| Compound | Symmetry | Case | experiment | Method | Remark | Result |
|---|---|---|---|---|---|---|
| Al3 N6 Sc2 Y1 | Cm | - | - | GGA-PBE | - | volume 11.1 Å³/atom |
| ordered Ga0.5Al0.5Sb | R3m | - | - | GGA-PBEsol | - | lattice constant a 4.344 Å; lattice constant c 21.27 Å |
| ordered Sc0.8Al0.2N (010) surface | Immm | 8.9 Å thick layer | - | PET-OMAD-S (machine-learned potential) | - | surface energy 1.22 J/m2 |
| ordered Sn0.5Ge0.5Se | P21/m | 2D slab, 2-layer | - | SCAN | - | electron affinity 4.04 eV |
| lutetium scandate | P3m1 | Sc-site Al (AlSc), substitution level 1/6 | - | LDA | - | substitution energy 1.99 eV |
| ordered Sn0.25Ge0.625Si0.125 | P3m1 | Sn-site As (AsSn) (next to 3 Ge and 1 Si), substitution level 1/8 | - | GGA-PBEsol | - | calculated gap between filled and empty levels 0.000 eV |
| Nb1 Se8 Ta1 W2 | Pmm2 | Se-site Bi (BiSe) (site 3 of 4), substitution level 1/16 | - | r2SCAN+D3(BJ) | - | density of states within about 0.4 eV of the Fermi level 0.285 states/eV per atom |
| Ni2GeSi | Pmn21 | - | - | optB88-vdW | - | density of states within about 0.2 eV of the Fermi level 0.277 states/eV per atom |
| 3R-MoS2 | R3m | sheet, 3 layers | MoS2 (2H monolayer, P63/mmc): ionisation energy 6.02 eV (monolayer, UPS) | PBE+D3(BJ) | doubtful | ionization energy 5.18 eV |
| Cd3 Se2 Te1 | P3m1 | Te-site As (AsTe), substitution level 1/4 | - | r²SCAN | doubtful: the moment doesn't fit the electron count, so bands are partly filled on this k-mesh | net spin moment of the cell 0.555 μB; largest spin moment on one atom 0.129 μB |
| ordered W0.5Mo0.5Si2 (110) surface | Cmme | 7.8 Å thick layer | - | GGA-PBEsol | - | density of states within about 0.2 eV of the Fermi level 0.440 states/eV per atom |
| hafnium oxide (100) surface | P42/nmc | 7.2 Å thick layer | - | GGA-PBEsol | - | ionization energy 5.95 eV |